Calculated properties

crystal; space group; case; lab value; theory; remark; result
rhombohedral ordered AlP0.5As0.5; R3m; -; -; GFN1-xTB (tight binding); without LO-TO splitting; highest-frequency Γ mode without LO–TO splitting 419 cm⁻¹
orthorhombic Br1 Cl5 Na6; Cmmm; -1.5% biaxial strain in the (010) plane, other dimensions held; -; r²SCAN; -; electron band mass 0.39 m_0
tetragonal ordered NbVGe0.5Si0.5; P4mm; -; -; SevenNet-l3i5 (machine-learned potential); -; average volume per atom 15.2 Å^3/atom
Bi2ScAlO6; P4/mmm; -; -; GGA-PBE; -; average volume per atom 12.3 Å^3/atom
orthorhombic Ge2 N2 O1; Cmc2_1; -; volume 13.68 Å³/atom (diffraction); MACE-MPA-0 (machine-learned potential); -; average volume per atom 14.2 Å^3/atom
GaSe (gallium monoselenide); -; 2D slab; -; rSCAN; without LO-TO splitting; highest-frequency Γ mode without LO–TO splitting 315 cm⁻¹
monoclinic ordered CdSn0.5Si0.5N2; Pc; +4.5% shear strain between [010] and [001]; -; WC; -; hole effective mass (harmonic mean over directions) 0.394 m_0
trigonal ordered MoS1.5Te0.5; P3m1; -4.5% biaxial strain in the (0001) plane; -; PBE+D3(BJ); doubtful: the gap is so narrow that the bands may be inverted; electron band mass 0.47 m_0
hexagonal ordered Ta0.5Nb0.5C; P-6; +2.25% uniaxial strain along [0001]; -; PET-OMat-S (machine-learned potential); -; average volume per atom 12.5 Å^3/atom
orthorhombic Al3 B5 N8; Imm2; -; -; rev-vdW-DF2; -; enthalpy of formation -0.91 eV atom⁻¹
alpha-sodium ferrite; R-3m; -; NaFeO2 (Pna21): volume 13.60 Å³/atom (diffraction); GGA-PBEsol; not the ground state; average volume per atom 10.6 Å^3/atom
rhombohedral Fe1 Mn2 Te3; R-3c; at 8 GPa; -; GGA-PBEsol; doubtful; average volume per atom 16.4 Å^3/atom
orthorhombic ordered Ga0.4Al0.6Sb0.8As0.2; Imm2; -; -; r²SCAN; -; average volume per atom 27.9 Å^3/atom
MgCd2CoO4; Cm; -4.5% uniaxial strain along [001]; -; optB86b-vdW+U; -; magnetic moment 0.00 μB/atom
In6PAs2Sb3; Pm; -; -; PET-MAD-S 1.6 (machine-learned potential); -; average volume per atom 31.0 Å^3/atom
monoclinic ordered Hf1.5Zr1.5N2; C2/m; -1.5% uniaxial strain along [001]; -; GGA-PBE; -; "d_max from Zr to its first coordination shell 2.291 Å; average transverse strain 0.370 %"
tetragonal Cd2 O1 S1; P4/mmm; -; -; r²SCAN; -; "length of lattice vector a 3.650 Å; c lattice constant 5.034 Å; ρ_calc 6.756 g/cm³; mean NN distance 2.517 Å; shortest O–neighbor distance in the first coordination shell 2.517 Å; d_max from O to its first coordination shell 2.581 Å"
orthorhombic Ag1 Cd1 O4 V1; Pnma; -; -; PBE+U; doubtful; hole effective mass (harmonic mean over directions) 3.017 m_0
rhombohedral Al1 In1 O3; R3c; -1% biaxial strain in the (0001) plane; -; HSE06@PBE; -; theoretical min. direct gap 4.135 eV
tetragonal Cr1 N5 W4; I4/m; at 3 GPa; -; r²SCAN; -; "N(E) within ~0.2 eV of EF 0.250 states/eV per atom; near-EF spin polarization 20.50 %; largest local spin magnetic moment μ_spin 2.924 μ_B"
monoclinic ordered CuIn0.5Al0.5O2; C2/m; -; -; SevenNet-0 (machine-learned potential); -; B0 140 GPa
cubic ordered Cd0.25Zn0.75Te; P-43m; -; -; GGA-PBEsol; -; enthalpy of formation -0.39 eV atom⁻¹
MgSnS2; -; sheet, +4% uniaxial strain along a shortest lattice vector, other dimensions held; -; GGA-PBE; doubtful; ionization potential (IP) 6.17 eV
rhombohedral Ba2 I1 N1; R-3m; -; -; GGA-PBEsol; -; lowest ω_opt(Γ) (< 0 if imaginary) 51.07 cm⁻¹
monoclinic C4 Ta3 W1; P2/m; -; -; PET-MAD-S 1.6 (machine-learned potential); -; energy difference ΔE with respect to the C2/m arrangement having 42% dissimilar-atom pairs 1.422 meV/atom
tetragonal Bi1 Ca1 Li1; P4/nmm; -; -; RPBE+D3; doubtful; electron band mass 0.65 m_0
chalcopyrite lithium indium ditelluride; I-42d; -; -; GGA-PBE; -; enthalpy of formation -0.64 eV atom⁻¹
orthorhombic Cu2 Ga8 Gd1 Rh2; Fmmm; -; -; PBE+U; -; enthalpy of formation -0.39 eV atom⁻¹
GeSiO4; Cmmm; +2.4% uniaxial strain along [100]; -; GGA-PBE; -; "elastic strain energy 6.259 meV/atom; uniaxial normal stress (compression negative) 9.466 GPa"
Ga2O3; Pbcn; -; Ga2O3 (β, C2/m): electronic permittivity 3.53, refractive index 1.95 (at 800 nm, approximate, anisotropy very small); GGA-PBE; -; "lowest ω_opt(Γ) (< 0 if imaginary) 127.3 cm⁻¹; ε∞ (isotropic average) 4.773; orientationally averaged refractive index in the long-wavelength limit 2.185"
hexagonal ordered GaTe0.5Se0.5; P6_3mc; -; -; PBE+D3(BJ); -; average volume per atom 27.2 Å^3/atom
monoclinic ordered K0.5Na0.5H2N; Pm; at 3 GPa; -; PET-OMat-S (machine-learned potential); -; average volume per atom 10.8 Å^3/atom